Crystal	Symmetry	System	Method	Volume [Å³ per atom]	measured
Al2InGa3As6	P31m	-	MACE-MPA-0 (machine-learned potential)	25	-
NaTiAs	P4/nmm	-	PET-OMat-S (machine-learned potential)	21	-
TaCrN2	Imm2	-	PET-OMat-S (machine-learned potential)	10	-
ZrSi7C8	P3m1	-	LDA	11	-
MnTi2O4 spinel	-	-	r²SCAN	11	-
GeS	R3m	-	GGA-PBEsol	20	GeS (Pnma): volume 20.54 Å³/atom (diffraction)
Mo2S2SeTe	P3m1	-	rVV10	21	-
TiNiAl2	Fm-3m	-	PET-OMat-S (machine-learned potential)	14	-
Hf3Mo3C2N4	P3m1	+0.75% (11-20) biaxial strain	PET-MAD-S 1.6 (machine-learned potential)	11	-
FeNi3B2	Fmm2	-	GGA-PBE	9	-
HfTiSe4	C2/m	-1.5% biaxial strain in the (001) plane	PBE+D3(BJ)	22	-
Ni3Cu3Al2	P-4m2	-0.5% biaxial strain in the (110) plane	EAM (force field)	13	-